{"formula": "tetragonal ErIrSi3", "sg": "I4mm, No. 107", "case": "-1.6% axial strain in the [001] direction", "xc": "MGGAC", "density of states within about 0.2 eV of the Fermi level [states/eV per atom]": 1.098, "spin polarisation near the Fermi level [%]": -79.12, "largest spin moment on one atom [μB]": 2.633}
{"formula": "hexagonal RuCo5", "sg": "P-62m, No. 189", "xc": "MACE-MPA-0 (machine-learned potential)", "volume [Å³/atom]": 11.4}
{"formula": "orthorhombic Sc4SnSe3", "sg": "Cmmm, No. 65", "xc": "rMS-RPBEl", "density of states within about 0.2 eV of the Fermi level [states/eV per atom]": 0.438}
{"formula": "orthorhombic Co6Sn5Al", "sg": "Cmmm, No. 65", "xc": "GGA-PBEsol", "formation energy [eV/atom]": -0.01}
{"formula": "monoclinic Cu2HgSnS3Te", "sg": "Cm, No. 8", "case": "+3.6% shear, axes [001] and [010]", "xc": "PET-OMat-S (machine-learned potential)", "energy relative to the unstrained cell [meV/atom]": 2.278, "shear stress [GPa]": 0.856}
{"formula": "orthorhombic MgNiGaO4", "sg": "Imma, No. 74", "case": "+1% equibiaxial strain in (100)", "xc": "HSE06", "net magnetic moment [μB/atom]": 0.14}
{"formula": "Sr2CoN2O8", "sg": "C2/m", "xc": "HSE06", "net magnetic moment [μB/atom]": 0.23}
{"formula": "tetragonal UAsTe", "sg": "P4/nmm, No. 129", "case": "+1.5% equibiaxial strain in (001)", "xc": "GGA-PBEsol", "volume [Å³/atom]": 24.1, "measured": "unstrained UAsTe (P4/nmm): volume = 25.36 Å³/atom (diffraction)"}
{"formula": "coloradoite (HgTe)", "case": "-2% equibiaxial strain in (110)", "xc": "GGA-PBEsol", "energy relative to the unstrained cell [meV/atom]": 5.767, "mean in-plane stress, positive in tension [GPa]": -1.355}
{"formula": "AmO2", "sg": "Fm-3m", "case": "+0.75% biaxial strain in the (001) plane", "xc": "HSE06", "largest spin moment on one atom [μB]": 4.730, "energy relative to the unstrained cell [meV/atom]": -84.25, "mean in-plane stress, positive in tension [GPa]": 2.208}
{"formula": "trigonal Cd2Pb3SnS6", "sg": "P3m1, No. 156", "xc": "HSE06", "calculated band gap [eV]": 0.76}
{"formula": "orthorhombic Fr8Pd4SbP3", "sg": "Imm2, No. 44", "xc": "EV93", "density of states within about 0.4 eV of the Fermi level [states/eV per atom]": 0.511}
{"formula": "orthorhombic Ca2MgCu2", "sg": "Immm, No. 71", "xc": "PET-OMat-S (machine-learned potential)", "lowest optical phonon at the zone centre (negative if imaginary) [cm⁻¹]": 106.2}
{"formula": "BeO", "sg": "Fm-3m", "xc": "r²SCAN", "Poisson's ratio (Hill average)": 0.252, "measured": "BeO (P63mc): Poisson's ratio = 0.201 (isotropic average of measured elastic constants)"}
{"formula": "cubic Lu2Ni2O7", "sg": "Fd-3m, No. 227", "xc": "PET-OMAD-S (machine-learned potential)", "volume [Å³/atom]": 10.2}
{"formula": "rhombohedral Fe5Co2Pt", "sg": "R3m, No. 160", "case": "+4.5% equibiaxial strain in (0001)", "xc": "GGA-PBEsol", "volume [Å³/atom]": 12.5}
{"formula": "hexagonal LaF3", "sg": "P63/m, No. 176", "xc": "HSEsol", "calculated band gap [eV]": 9.87, "measured": "LaF3 (P-3c1): band gap = 11.2 eV (at an unstated temperature)"}
{"formula": "orthorhombic Rh2SiAs", "sg": "Pmc21, No. 26", "xc": "MACE-MPA-0 (machine-learned potential)", "formation energy [eV/atom]": -0.64}
{"formula": "orthorhombic MnPt6Ni5", "sg": "Immm, No. 71", "xc": "N12", "net magnetic moment [μB/atom]": 0.67}
{"formula": "tetragonal Co3GaAl2", "sg": "P4/mmm, No. 123", "xc": "GGA-PBEsol", "volume [Å³/atom]": 11.3}
{"formula": "rhombohedral ZnPb3S3Se", "sg": "R3m, No. 160", "xc": "HSE06", "calculated band gap [eV]": 0.57}
{"formula": "GeH3Cl", "sg": "Cmc21", "case": "-1% biaxial strain in the (001) plane", "xc": "HLE17", "mean electron effective mass [m_e]": 0.76}
{"formula": "AgF", "case": "sheet, +2% biaxial strain in its plane", "xc": "AM05", "ionization energy [eV]": 5.76}
{"formula": "monoclinic CoIrPt4Al8", "sg": "C2/m, No. 12", "case": "-1.6% equibiaxial strain in (010)", "xc": "HSE06", "volume [Å³/atom]": 14.5}
{"formula": "cubic Cu3Ga", "sg": "Fm-3m, No. 225", "xc": "LDA (VWN)", "density of states within about 0.2 eV of the Fermi level [states/eV per atom]": 0.268, "mean Fermi velocity [10⁵ m/s]": 11.75}
{"formula": "tetragonal Ti6Fe2Co3Ir", "sg": "I4mm, No. 107", "case": "-4.5% (110) biaxial strain, out-of-plane dimension fixed", "xc": "GGA-PBEsol", "density of states within about 0.4 eV of the Fermi level [states/eV per atom]": 0.912, "spin polarisation near the Fermi level [%]": 11.15, "largest spin moment on one atom [μB]": 0.762, "energy relative to the unstrained cell [meV/atom]": 77.75, "mean in-plane stress, positive in tension [GPa]": -23.69}
{"formula": "SiC2N4", "sg": "Pn-3m", "case": "+1% biaxial strain in the (001) plane", "xc": "GGA-PBEsol", "mean electron effective mass [m_e]": 1.22}
{"formula": "orthorhombic Zr3Ni4Ge4", "sg": "Immm, No. 71", "xc": "PET-OMat-S (machine-learned potential)", "formation energy [eV/atom]": -0.73}
{"formula": "tetragonal Ta2MnRu", "sg": "P4/mmm, No. 123", "xc": "GGA-PBEsol", "density of states within about 0.2 eV of the Fermi level [states/eV per atom]": 0.878, "mean Fermi velocity [10⁵ m/s]": 2.992, "largest spin moment on one atom [μB]": 0.127}
{"formula": "tetragonal NiAg4", "sg": "I4/mmm, No. 139", "xc": "r²SCAN", "density of states within about 0.2 eV of the Fermi level [states/eV per atom]": 0.470}
{"formula": "orthorhombic Fe6Pd5Ni", "sg": "Immm, No. 71", "xc": "GGA-PBEsol", "longitudinal speed of sound in a polycrystal [km/s]": 5.643, "transverse speed of sound in a polycrystal [km/s]": 2.995, "elastic Debye temperature [K]": 425.9}
{"formula": "Ta7Ni6", "sg": "R-3m", "xc": "MACE-MPA-0 (machine-learned potential)", "remark": "without LO-TO splitting", "highest zone-center phonon frequency [cm-1]": 297}